zinc blende gallium nitride [F-43m] by DFT-PBE -> calculated bandgap 1.78 eV; vs experiment: band gap 3.24 eV (zincblende, 300 K, direct)
zinc-blende BP [F-43m], +0.75% biaxial strain in the (001) plane by DFT-PBE -> total (electronic + ionic) dielectric constant 9.3; vs experiment: unstrained BP (F-43m): static permittivity 11
AsBiIn2 [P-4m2] by rSCAN -> N(E) within ~0.2 eV of EF 0.401 states/eV per atom, mean Fermi velocity ⟨vF⟩ 10.24 10⁵ m/s
C2InNb [P63mc], (0001) plane strained biaxially by -1.5% by PET-MAD-S 1.6+D3(BJ) (machine-learned potential) -> energy relative to the unstrained structure 3.747 meV/atom, mean in-plane stress (negative in compression) -2.679 GPa
cobalt orthosilicate [Fd-3m], (001) plane strained biaxially by +1% by rigid-ion Morse (force field) -> mean atomic volume 9.8 Å³ per atom; vs experiment: unstrained Co2SiO4 (Pnma): volume 10.57 Å³/atom (diffraction)
Ba2O6SnTi [Amm2], +2.4% strain along [001], no Poisson relaxation by HSEsol -> calculated bandgap 3.54 eV
CrFe3O6 [R3] by DFT-PBE -> hole effective mass mh* harmonically averaged over directions 2.367 m_0, maximum atom-resolved spin moment 3.460 Bohr magnetons
dinickel silicide [P63/mmc], keeping the Ni2Ge lattice by DFT-PBEsol -> magnetic moment per atom 0.00 μB per atom
AlGaInO6Sc [R3], (0001) plane strained biaxially by +1.5% by DFT-PBEsol -> energy relative to the unstrained structure 5.496 meV/atom, mean in-plane stress (negative in compression) 5.814 GPa
ScAlO3 [P4/mbm] by DFT-PBE -> ΔEf -3.01 eV per atom
Ga4N3P [P-43m] by DFT-PBEsol -> GH 81.56 GPa, E_VRH 206.4 GPa, elastic modulus C11 217.2 GPa, elastic modulus C12 111.2 GPa, elastic modulus C44 108.9 GPa
CrPtTe4 [P2/m], under an applied pressure of 4 GPa by DFT (LDA) -> N(E) within ~0.2 eV of EF 0.383 states/eV per atom, near-EF spin polarization 16.71 %, maximum atom-resolved spin moment 2.663 Bohr magnetons
BiSbTa2O4S4, sheet by DFT-PBEsol -> mean distance to the closest neighbouring atom 2.185 Å, vertical distance between the top and bottom atoms 2.646 Å, lattice parameter along the a axis 6.786 Å, b lattice parameter 13.06 Å, average of the 3 shortest interatomic distances from the Sb site 2.492 Å
BaHfO6SrTi [Pmmm], uniaxial [001] strain of -1.5% by DFT-PBEsol (remark: doubtful: the result may have an error that comes from the set-up or the analysis) -> me* 0.65 m_0
stishovite (silica) [P42/mnm] by BKS (force field) -> structural energy difference relative to the P43212 form -107.5 meV/atom
In7AlP8 [P-42m] by DFT (r2SCAN) -> calculated minimum direct band gap 1.347 eV
BInN2 [R-3m] by HSE06@PBE -> calculated minimum direct band gap 1.444 eV
BrHgPSr [Pmm2] by revPBE+D3(BJ) -> mean atomic volume 28.5 Å³ per atom
CdIn2Se2Te2 [C2], +3% strain along [100], no Poisson relaxation by PBEsol+D3(BJ) -> hole effective mass mh* harmonically averaged over directions 0.197 m_0, energy relative to the unstrained structure 7.047 meV/atom, uniaxial stress (+ tensile, − compressive) 2.208 GPa
WC [R3m] by rev-vdW-DF2 -> D_calc 15.53 g cm⁻³, mean distance to the closest neighbouring atom 2.188 Å, lattice parameter along the a axis 2.955 Å, lattice constant c 16.61 Å, average of the 3 shortest interatomic distances from the W site 2.187 Å; vs experiment: WC (P-6m2): density 15.5 g/cm³ (ceramic, typical value)
Mo2NbO10Ru [P4mm] by PET-OMat-S (machine-learned potential) -> K0 110 GPa
manganese titanate-I by DFT-PBEsol -> maximum atom-resolved spin moment 4.325 Bohr magnetons; vs experiment: ordered moment 4.55 μB (for Mn, at 4.2 K, by neutron diffraction)
GaGe [P63mc] by MS2 (remark: doubtful) -> mean Fermi velocity ⟨vF⟩ 9.190 10⁵ m/s
cubic calcium titanate [Pm-3m] by DFT (LDA) -> me* 0.52 m_0
B2 ScRu [Pm-3m], at 16 GPa by DFT-PBE (remark: without LO-TO splitting) -> top zone-centre optical mode 244 cm⁻¹
MgO4Sn2Zn [I4mm] by PBE+D3 (remark: doubtful) -> me* 0.53 m_0
PdRu4Si [P-6m2] by DFT-PBE -> N(E) within ~0.2 eV of EF 1.342 states/eV per atom, near-EF spin polarization 5.70 %, maximum atom-resolved spin moment 0.654 Bohr magnetons
Ba2O9Sn3Sr [P4/mmm], (001) plane strained biaxially by +1.5% by DFT-PBEsol -> energy relative to the unstrained structure 5.649 meV/atom, mean in-plane stress (negative in compression) 4.523 GPa
titanium dioxide [P3121], keeping the SnO2 lattice by HSEsol -> calculated bandgap 5.05 eV; vs experiment: unstrained TiO2 (anatase, I41/amd): band gap 3.2 eV (bulk)
Mo2SeTa2Te7 [P3m1] by rev-vdW-DF2 -> N(E) within ~0.4 eV of EF 0.449 states/eV per atom
MoS2Te2W [P-6m2], (10-10) plane strained biaxially by +1% by rev-vdW-DF2 -> calculated bandgap 0.00 eV
LaPb3 [Pm-3m] by PET-OMAD-S (machine-learned potential) -> mean atomic volume 29.5 Å³ per atom; vs experiment: volume 30.16 Å³/atom (diffraction)